GGA-PBEsol run on CaYB2S6 [R-3] finished: volume per atom = 22.2 Å³ per atom
HSE run on antifluorite Be2C finished: volume per atom = 6.7 Å³ per atom; vs expt.: volume 6.77 Å³/atom (diffraction)
GAM run on Mg3CdPbSeTe4 [Cm, monoclinic] finished: volume per atom = 37.4 Å³ per atom
BLYP run on Pt7In [Fm-3m, cubic] finished: volume per atom = 17.1 Å³ per atom
r²SCAN run on Y3MnAl3Pb2 [P-62m, hexagonal] finished: volume per atom = 22.7 Å³ per atom
BEEF-vdW run on WTi2S6 [P-6m2, hexagonal] finished: volume per atom = 20.7 Å³ per atom
HSE run on Pt3Cu2 [R-3m, rhombohedral], at 10 GPa finished: volume per atom = 13.4 Å³ per atom
r²SCAN run on RuSi [P21/c] finished: volume per atom = 13.0 Å³ per atom
r²SCAN run on NaSrRhF6 [P312, trigonal], under biaxial strain of +2.4% in the (0001) plane finished: volume per atom = 15.2 Å³ per atom
SG4 run on Pb3CdSSe3 [Cm, monoclinic] finished: volume per atom = 26.0 Å³ per atom
MACE-MPA-0+D3(BJ) (machine-learned potential) run on wolframite-type GaTaO4 finished: volume per atom = 10.8 Å³ per atom
GGA-PBEsol run on Cs2CuIrI6 [Fm-3m, cubic] finished: volume per atom = 33.7 Å³ per atom
PET-MAD-S 1.6+D3(BJ) (machine-learned potential) run on C18H24N2O4 [P-1, triclinic] finished: volume per atom = 8.6 Å³ per atom; vs expt.: volume 9.02 Å³/atom (93 K, diffraction)
vdW-DF-C09 run on SrCd6Zn4 [P-6m2, hexagonal] finished: volume per atom = 20.3 Å³ per atom
GGA-PBEsol run on TaFeGa5 [P4/mmm, tetragonal], under biaxial strain of -0.75% in the (001) plane finished: volume per atom = 14.9 Å³ per atom
PET-OMat-S (machine-learned potential) run on ZrSi4C5 [R3m, rhombohedral] finished: volume per atom = 11.6 Å³ per atom
PET-OMat-S (machine-learned potential) run on In5AlN4P2 [P3m1, trigonal], [11-20] axis strained uniaxially by -1% finished: volume per atom = 18.1 Å³ per atom
EAM (force field) run on CrSi2-type WAl2, at 6 GPa finished: volume per atom = 15.8 Å³ per atom
LDA run on In5AlSb3As3 [P3m1, trigonal] finished: volume per atom = 29.4 Å³ per atom
PET-OMat-S (machine-learned potential) run on Y9Al3SO2 [P-3m1, trigonal] finished: volume per atom = 23.0 Å³ per atom
GGA-PBEsol run on La4Pd3Rh [P-1] finished: volume per atom = 24.0 Å³ per atom
LDA run on Cs2HfCl4Br2 [C2/m, monoclinic] finished: volume per atom = 28.5 Å³ per atom
GGA-PBEsol run on rhombohedral Lu6MoO12 [R-3] finished: volume per atom = 12.6 Å³ per atom
rev-vdW-DF2 run on ZrPt2Se6 [C2/m, monoclinic] finished: volume per atom = 22.5 Å³ per atom